Calculated properties

GFN1-xTB (tight binding) gives gallium monophosphide (GaP) (P6_3mc) (on the lattice of InP) a bulk elastic modulus of 29 GPa. In experiments on unstrained GaP (zincblende, F-43m), the bulk modulus is 90 GPa (300 K).
PBEsol predicts that TiCoBi (F-43m) has a bulk elastic modulus of 140 GPa.
LDA predicts that orthorhombic iron diselenide has a bulk elastic modulus of 150 GPa. In experiments on FeSe2 (Pnnm), the bulk modulus is 114.1 GPa (marcasite-type orthorhombic, single crystal, 300 K, single-crystal X-ray microdiffraction in diamond anvil cell).
PBEsol predicts that Sc6InN7 (C2/m) has a bulk elastic modulus of 208 GPa.
PBEsol gives rock-salt scandium(III) nitride a bulk elastic modulus of 216 GPa. When it is measured, the bulk modulus is 221 GPa (powder, synchrotron XRD in a diamond anvil cell to 53.9 GPa).
PBE gives B2NP (P3m1) a bulk elastic modulus of 214 GPa.
r2SCAN gives ordered InCl0.5I0.5 (P4/mmm) a bulk elastic modulus of 17 GPa.
PET-MAD-S 1.6 (machine-learned potential) predicts that ordered PbS0.2Te0.8 (I4/mmm) has a bulk elastic modulus of 40 GPa.